Task: estimate the HSE06 result for a strontium atom occupying a lanthanum lattice site (site 1 of 2) in tetragonal calcium lanthanum sulfide (CaLa₅S₈) in I-4 (1 of 10 replaced).
Answer: substitution energy -0.2 eV

Q: What does r²SCAN+SOC give for rhombohedral intermetallic Pt₂Sn₃ (11-20) in R-3c (10.2-Å-thick slab) (remark: doubtful: it includes the strain energy of another functional's geometry)?
A: The E_surf is 1.0 J/m^2.

Q: What does GGA-PBEsol give for the (100) face of tetragonal plutonium ruthenium silicide (PuRu₂Si₂) in I4/mmm (4.1-Å-thick slab)?
A: The DOS near E_F (about ±0.2 eV) is 2.190 states/eV per atom and the spin polarization near the Fermi level is 64.47 %.

Task: estimate the GGA-PBEsol result for hexagonal intermetallic TiNi₂ in P6₃/mmc.
Answer: theoretical bandgap energy 0.0 eV

Task: estimate the r²SCAN result for a cadmium atom occupying an aluminum lattice site (14-fold site) in tetragonal intermetallic PtNi₂Al₃ in P4/mmm (1 of 12 replaced).
Answer: a-axis length 2.950 Å, lattice parameter c 8.886 Å, average of the 14 shortest interatomic distances from the doping site 2.749 Å and ΔV_atom/V_atom 2.005 %

Task: estimate the HSE06 result for the (100) surface of Cd3Hg2Te5 in Imm2 (9.2 Å film).
Answer: E_surf 0.2 J/m^2

Q: What does BEEF-vdW give for Ge substituting for P (site 3 of 3) in In7P6As in Imm2 (1 in 12)?
A: The substitution energy is 1.4 eV.

Task: estimate the r²SCAN result for an indium atom occupying a strontium lattice site (6-fold site) in rhombohedral strontium molybdenum oxide (Sr₄MoO₆) in R-3c (1 of 16 replaced).
Answer: a-axis length 9.818 Å, lattice parameter c 11.83 Å, average of the 6 shortest interatomic distances from the doping site 2.250 Å and ΔV_atom/V_atom -0.941 %

Q: What does GGA-PBEsol give for an arsenic atom occupying an oxygen lattice site (2-fold site) in wolframite-type ZnMoO₄ (1 of 16 replaced)?
A: The substitution energy is 5.5 eV.

Task: estimate the GGA-PBEsol result for the (100) face of tetragonal lithium silver molybdenum oxide (LiAgMoO₄) in I-4 (5.0-Å-thick slab).
Answer: theoretical min. direct gap 2.937 eV

Task: estimate the HSE06 result for a strontium atom occupying a calcium lattice site in tetragonal calcium cobalt carbide (Ca₂CoC) in I-42d (1 of 12 replaced).
Answer: substitution energy 0.3 eV

Q: What does r²SCAN give for Al substituting for Ge in Ni5GeSi in P4/mmm (1 in 4)?
A: The DOS near E_F (about ±0.4 eV) is 0.593 states/eV per atom.

Q: What does GGA-PBEsol give for tetragonal intermetallic Ta₂NbMo₅ in I4/mmm?
A: The DOS near E_F (about ±0.2 eV) is 0.527 states/eV per atom, the Voigt–Reuss–Hill shear modulus is 108.6 GPa, the Young's modulus (Voigt–Reuss–Hill average) is 284.9 GPa, the second-order elastic constant C11 is 386.2 GPa, the second-order elastic constant C12 is 212.2 GPa and the second-order elastic constant C13 is 156.7 GPa.

Q: What does B3LYP give for a neutral vacant barium site in monoclinic barium ruthenium cobalt oxide (BaRuCoO₅) in C2/c (supercell size: 32 atoms) (remark: doubtful: the moment doesn't fit the electron count, so bands are partly filled on this k-mesh)?
A: The net spin magnetic moment per cell is 7 Bohr magnetons and the largest local spin magnetic moment μ_spin is 2.994 Bohr magnetons.

Q: What does AM05 give for cubic cesium tungsten bromide (Cs₂WBr₆) in Fm-3m?
A: The mean atomic volume is 35 Å3/atom.
Experiment gives Cs2WBr6 (Fm-3m) a volume of 34.34 Å³/atom (diffraction).

Task: estimate the r²SCAN result for monoclinic ordered Cd₀.₂Hg₀.₈S₀.₄Se₀.₆ in Cm.
Answer: density ρ 7.194 g/cc, mean NN distance 2.607 Å, a-axis length 14.26 Å, b 4.301 Å, lattice parameter c 10.53 Å and β (conventional cell) 119.6 °